Formula & Space group & System & experiment & Functional & Remark & Result \\
\hline
Ge4SSe2Te & Pm & - & - & rev-vdW-DF2 & - & directional harmonic mean hole mass ⟨1/m_h*⟩⁻¹ 0.566 m₀ \\
B3NP2 & P3m1 & -0.75% uniaxial strain along [11-20] & - & GGA-PBE & - & directional harmonic mean hole mass ⟨1/m_h*⟩⁻¹ 0.348 m₀; total energy per atom referenced to zero strain 0.560 meV per atom; uniaxial tensile stress (negative in compression) -2.343 GPa \\
AgMg2GaS4 & Pmn21 & - & - & SevenNet-l3i5 (machine-learned potential) & without LO-TO splitting & highest-frequency Γ mode without LO–TO splitting 352 1/cm \\
TlInSSe & No. 123 & - & - & GGA-PBEsol & - & volume per atom 24.6 Å³/atom \\
anatase-type ZrO₂ & - & - & ZrO2 (P21/c): volume 11.74 Å³/atom (diffraction) & PET-OMat-S (machine-learned potential) & - & volume per atom 14.6 Å³/atom \\
Ba₂SrZr₂SnO₉ & No. 156 & at 4 GPa & - & GGA-PBE & - & (V − V_0)/V_0 -2.543 % \\
Hg₃S₂Se & No. 119 & - & - & LDA & doubtful & elastic constant C44 22.37 GPa; ν_VRH 0.392; longitudinal acoustic velocity (polycrystalline average) 3.200 km s⁻¹; polycrystalline shear wave velocity 1.349 km s⁻¹; Debye temperature Θ_D from the average sound velocity 153.5 K \\
Ge₃N₄ & No. 159 & -0.8% biaxial strain in the (0001) plane & - & GGA-PBE & doubtful & directional harmonic mean hole mass ⟨1/m_h*⟩⁻¹ 1.450 m₀; total energy per atom referenced to zero strain 1.876 meV per atom \\
CdCl₂ & No. 166 & +3% biaxial strain in the (0001) plane & unstrained CdCl2 (R-3m): band gap 6.4 eV (single crystal, near-normal-incidence reflectance) & PBE+D4 & - & calculated energy gap 3.12 eV \\
ordered PbS₀.₅Se₀.₅ & No. 166 & - & - & GGA-PBE & - & bulk modulus B 50 GPa \\
InAlO₃ & No. 160 & -2% biaxial strain in the (11-20) plane & - & AM05 & - & effective mass of electrons 0.26 m₀ \\
NaSbF₄ & No. 166 & - & - & r²SCAN & - & E_form -2.58 eV per atom \\
AuNi₃Sn₄ & No. 10 & - & - & RPBE & - & N(E) within ~0.2 eV of E_F 0.552 states/eV per atom \\
Mg₂Hg₃Zn₃S₈ & No. 156 & - & - & GGA-PBE & - & E_form -0.67 eV per atom \\
LaYO₃ & No. 156 & -3.6% biaxial strain in the (0001) plane & - & HSE06@PBE & - & calculated energy gap 6.00 eV \\
GaAlNAs & No. 25 & +0.75% uniaxial strain along [100] & - & r²SCAN & - & volume per atom 16.1 Å³/atom \\
MoCd₃ & No. 221 & - & - & r²SCAN & - & elastic constant C44 70.38 GPa; ν_VRH 0.296; longitudinal acoustic velocity (polycrystalline average) 4.437 km s⁻¹; polycrystalline shear wave velocity 2.390 km s⁻¹; Debye temperature Θ_D from the average sound velocity 299.1 K \\
layered hexagonal ScN & - & - & ScN (Fm-3m): band gap 0.9 eV & revTPSS & - & calculated energy gap 0.46 eV \\
Mn₃Co₃Sn₂ & No. 115 & - & - & GGA-PBEsol & - & D_calc 9.009 g/cm3; average nearest-neighbor distance ⟨d_NN⟩ 2.634 Å; a 3.725 Å; lattice parameter c 7.692 Å; average nearest-neighbor distance at the 12-coordinate Sn site 2.663 Å \\
MoNbRu₂ & No. 123 & - & - & GGA-PBEsol & - & volume per atom 14.9 Å³/atom \\
InPO3 & R3m & - & - & rev-vdW-DF2 & doubtful & calculated minimum vertical band gap 1.098 eV \\
CdMg2Bi2 & P-3m1 & - & - & GGA-PBEsol & - & bulk modulus B 41 GPa \\
SrC₂-II & - & -3% uniaxial strain along [001] & - & GGA-PBE & - & frequency of the lowest Γ-point optical mode (negative values denote imaginary frequencies) 65.86 1/cm; orientationally averaged electronic relative permittivity ε_r,∞ 3.535; long-wavelength index of refraction (isotropic average) 1.880 \\
PF₅ & No. 194 & - & - & optB88-vdW & doubtful & directional harmonic mean hole mass ⟨1/m_h*⟩⁻¹ 6.957 m₀ \\
FeAu₂Ni & No. 123 & - & - & GGA-PBE & not the ground state & N(E) within ~0.2 eV of E_F 1.137 states/eV per atom; DOS spin polarization near E_F -73.52 %; maximum site-projected spin moment 3.178 Bohr magnetons \\
Rb₅Hg₃ & No. 156 & - & - & r²SCAN+D4 & doubtful: it includes the strain energy of another functional's geometry & E_form -0.07 eV per atom \\
hexagonal-diamond Ge & No. 194 & +0.5% uniaxial strain along [11-20] & - & GGA-PBEsol & - & frequency of the lowest Γ-point optical mode (negative values denote imaginary frequencies) 46.49 1/cm \\
AlInC₃N₆ & No. 161 & - & - & GGA-PBEsol & - & E_form -0.22 eV per atom \\
antiperovskite La₃PbC & - & - & - & PET-MAD-S 1.6 (machine-learned potential) & - & volume per atom 28.2 Å³/atom \\
InGaSc2N4 & P-42m & on the lattice of InGaAl2N4 & - & GW (G0W0 from PBE) & - & calculated minimum vertical band gap 3.354 eV \\
RuIrNi₂Al₅ & No. 25 & - & - & GGA-PBEsol & - & volume per atom 15.7 Å³/atom \\
InB2N2Sb & Cm & - & - & GGA-PBEsol & - & volume per atom 15.9 Å³/atom \\